First-principles data

According to PET-MAD-S 1.6 (machine-learned potential), the Y-Nb-Co-Ni compound YNbCoNi in Amm2 (at 6 GPa) has a volume of 15.9 Å³/atom.
At the SevenNet-0 (machine-learned potential) level, Zr₃GeO₈ in Cm shows a volume of 14.0 Å³/atom. In the lab, Zr3GeO8 (I-42m) shows a volume of 10.91 Å³/atom (diffraction).
At the PW91 level, the Sc-Fe-In-Al compound Sc₄Fe₂InAl in Pmmm shows a volume of 18.1 Å³/atom.
According to PBEsol, Y₆ScAlN₈ (yttrium scandium aluminum nitride) in C2/m (-3% uniaxial strain along [001]) has a volume of 13.0 Å³/atom.
At the Stillinger-Weber (force field) level, Cd₄SSeTe₂ in R3m (+3% biaxial strain in the (0001) plane) shows a volume of 31.1 Å³/atom.
According to PET-OMat-S (machine-learned potential), the Au-Co-In compound AuCo₃In₄ in P3m1 has a volume of 18.7 Å³/atom.
At the PBEsol level, the Cu-Sn compound CuSn₄ in Ccce (-2% uniaxial strain along [010]) shows a volume of 23.2 Å³/atom.
According to PET-OMAD-S (machine-learned potential), PbTiN₂ (lead titanium nitride) in P4/nmm (-3.6% biaxial strain in the (100) plane) has a volume of 13.4 Å³/atom.